[BEEF-vdW] Pt2NiAgCo8 (space group P2/m), +2% strain applied along the [010] axis: density of states within about 0.4 eV of the Fermi energy = 1.075 states/eV per atom, near-E_F spin polarization = -70.11 %, maximum atom-resolved spin moment = 1.745 μ_B
[PET-OMat-S (machine-learned potential)] Rh4Ir2In2BC (space group I4/mmm): volume = 14.2 Å3/atom
[HSE06+D3(BJ)] 4Hc-TaSe2, +1% biaxial strain in (0001), no Poisson relaxation: calculated energy band gap = 0.00 eV; vs measured: unstrained TaSe2 (phase not stated): band gap 0 eV (a metal, no gap)
[vdW-DF-cx] TaMoW2Co8 (space group P3m1) (remark: doubtful: it includes the strain energy of another functional's geometry): formation energy from the elements = -0.11 eV per atom
[Stillinger-Weber (force field)] HgZnSe2 (space group P-4m2), Pm order with 67% unlike pairs: volume = 25.3 Å3/atom
[vdW-DF-C09] C18H14N2S4 (space group P2_1/c), (100) in-plane biaxial strain of +0.5% (remark: doubtful): CBM effective mass = 3.52 m₀
[PET-OMAD-S+D3(BJ) (machine-learned potential)] bcc SF6, P = 8 GPa: volume = 11.0 Å3/atom; vs measured: SF6 (C2/m) at ambient pressure: volume 12.64 Å³/atom (diffraction)
[GGA-PBEsol] Al4CO4 (space group Cmc21): formation energy from the elements = -2.33 eV per atom; vs measured: formation enthalpy -2303 kJ/mol (powder, 298.15 K, vapour pressure measurements)
[HSE06@PBE] SnHgSe2, 2D form (remark: doubtful): E_vac − E_CBM = 4.38 eV
[SevenNet-0 (machine-learned potential)] Sr2ZnNSb (space group P2_1/m): formation energy from the elements = -0.76 eV per atom
[PET-OMat-S (machine-learned potential)] KVS2 (space group R3m): volume = 20.9 Å3/atom
[DFT-LDA] V5Ir (space group Cmmm), (100) in-plane biaxial strain of +3%: calculated energy band gap = 0.00 eV
[SevenNet-l3i5 (machine-learned potential)] UGeO4 (space group I41/amd): wavenumber of the lowest-lying optical phonon at the Brillouin zone centre (negative if imaginary) = 83.53 cm⁻¹
[evGW0@r²SCAN] ordered GeSe0.5Te0.5 (space group Pmn2_1), (010) in-plane biaxial strain of +2.4%: calculated energy band gap = 1.18 eV
[GGA-PBEsol] CoPd (space group Pmma), +3% biaxial strain in the (001) plane, other dimensions held: mean distance to the closest neighbouring atom = 2.591 Å, shortest Co–neighbor distance in the first coordination shell = 2.591 Å, longest Co bond length in the first coordination shell = 2.716 Å
[HSE] Ag3ZrSe4 (space group Amm2) (remark: doubtful: it includes the strain energy of another functional's geometry): relative energy vs. Fmm2 ordering = 18.34 meV atom⁻¹